Simulation summary

Measurements on LiCl (Fm-3m) find a volume of 17.00 Å³/atom (diffraction).
Task: estimate the PBE+D3 result for wurtzite lithium chloride.
Answer: volume 20.1 Å³/atom

Task: estimate the r2SCAN+rVV10 result for Ca₂InTaO₆ (P4/mmm).
Answer: lowest optical phonon at the zone centre (negative if imaginary) -155.8 cm⁻¹

Task: estimate the GFN1-xTB (tight binding) result for W₃HfS₈ (P6̄m2) (-1% biaxial strain in the (0001) plane).
Answer: energy relative to the unstrained cell 2.417 meV/atom and mean in-plane stress, positive in tension -2.183 GPa

Q: What does WC give for GdPt3 (Pm-3m)?
A: The calculated band gap is 0.00 eV.

Task: estimate the DFT-PBEsol result for Cd₂MgZnSe₄ (P222₁).
Answer: formation energy -0.74 eV/atom

Task: estimate the DFT (LDA) result for a sheet of ReSSe (on the lattice of WSSe).
Answer: work function 4.50 eV

Task: estimate the PBE+D4 result for Al2PAs (R3m).
Answer: formation energy -0.51 eV/atom

Q: What does PET-OMat-S (machine-learned potential) give for MnFe₆Pt (Cmmm) (at 3 GPa)?
A: The volume is 11.9 Å³/atom.

Task: estimate the SevenNet-l3i5 (machine-learned potential) result for Li₂SrNb₂O₇ (I4/mmm) (+1.5% uniaxial strain along [001], other dimensions held).
Answer: energy relative to the unstrained cell 0.803 meV/atom and uniaxial stress, positive in tension 1.387 GPa

Q: What does PET-OMat-S+D3(BJ) (machine-learned potential) give for Ga₃AlP₃As (Cm) (+2% biaxial strain in the (001) plane)?
A: The volume is 21.3 Å³/atom.

Task: estimate the SevenNet-0 (machine-learned potential) result for Pt₈GeSi₇ (Pm).
Answer: volume 15.7 Å³/atom

Q: What does DFT-r2SCAN give for Cs₂MgH₂F₂ (I4/mmm) (+1.5% uniaxial strain along [001])?
A: The calculated band gap is 4.23 eV.

In the lab, GaAs (F-43m) at ambient pressure shows a volume of 22.59 Å³/atom (diffraction).
Task: estimate the Tersoff (force field) result for SC16 GaAs (Pa-3) (at 1 GPa).
Answer: volume 20.6 Å³/atom

Task: estimate the LAK result for wurtzite-derived zinc silicon nitride (at 5 GPa) (remark: doubtful: it includes the strain energy of another functional's geometry).
Answer: enthalpy relative to the R3m structure -365.0 meV/atom

Q: What does optB86b-vdW give for Nb4TaN5 (I4/mmm)?
A: The calculated band gap is 0.00 eV.

Q: What does DFT-PBEsol give for titanium aluminide (P6̄m2) (-3% biaxial strain in the (0001) plane) (remark: without LO-TO splitting)?
A: The highest zone-center phonon is 345 cm-1.